Cu3Au3Al2 (Immm)
functional: DFT (r2SCAN)
formation energy from the elements: -0.18 eV/atom

In5Te (Cmmm)
functional: DFT (r2SCAN)
formation energy from the elements: -0.03 eV/atom

ZnAlB (#156)
functional: DFT (r2SCAN)
formation energy from the elements: 0.04 eV/atom

Ac2MgRuO6 (Fm-3m)
functional: DFT (r2SCAN)
formation energy from the elements: -2.86 eV/atom

CH2CoO3 (#148)
functional: r2SCAN+U+rVV10
formation energy from the elements: -1.09 eV/atom

Na2Mn2TiTe6 (#12)
functional: r2SCAN+rVV10
formation energy from the elements: -0.72 eV/atom

Na2PmPuTe4 (#10)
functional: r2SCAN+rVV10
formation energy from the elements: -1.47 eV/atom

Ca3PbH2 (#63)
functional: DFT (r2SCAN)
formation energy from the elements: -0.73 eV/atom

K2Cu(SeO3)2 (C2/m)
functional: DFT (r2SCAN)
formation energy from the elements: -1.26 eV/atom

Mg2IrAg2 (#139)
functional: DFT (r2SCAN)
formation energy from the elements: -0.25 eV/atom

Ni5Sn (Cmmm)
functional: DFT (r2SCAN)
formation energy from the elements: -0.04 eV/atom

LaNbO4 (#36)
functional: DFT (r2SCAN)
formation energy from the elements: -3.39 eV/atom

Mg2MnGa3 (Cmcm)
functional: DFT (r2SCAN)
formation energy from the elements: -0.20 eV/atom

Ni2PdZn8 (#12)
functional: DFT (r2SCAN)
formation energy from the elements: -0.24 eV/atom

PtAl2 (Pnma)
functional: DFT (r2SCAN)
formation energy from the elements: -0.86 eV/atom
observed: PtAl2 (Fm-3m): formation enthalpy -252 kJ/mol (quoted from the de Boer and Pretorius compilations)

InGeSbO6 (#102)
functional: DFT (r2SCAN)
formation energy from the elements: -1.71 eV/atom

HgSnSe (#67)
functional: r2SCAN+rVV10
formation energy from the elements: -0.28 eV/atom

ScCo4Ge2 (P42/mnm)
functional: DFT (r2SCAN)
formation energy from the elements: -0.29 eV/atom

Rb3Tl2Br9 (#164)
functional: r2SCAN+rVV10
formation energy from the elements: -1.21 eV/atom

Y4CuAg3 (P4/mmm)
functional: DFT (r2SCAN)
formation energy from the elements: -0.29 eV/atom

Co2TaGa (#194)
functional: DFT (r2SCAN)
formation energy from the elements: -0.23 eV/atom

NbMnRuRh (F-43m)
functional: DFT (r2SCAN)
formation energy from the elements: -0.43 eV/atom

BiMgGaS4 (#74)
functional: DFT (r2SCAN)
formation energy from the elements: -0.85 eV/atom

Pd15Sn4Sb (#123)
functional: DFT (r2SCAN)
formation energy from the elements: -0.48 eV/atom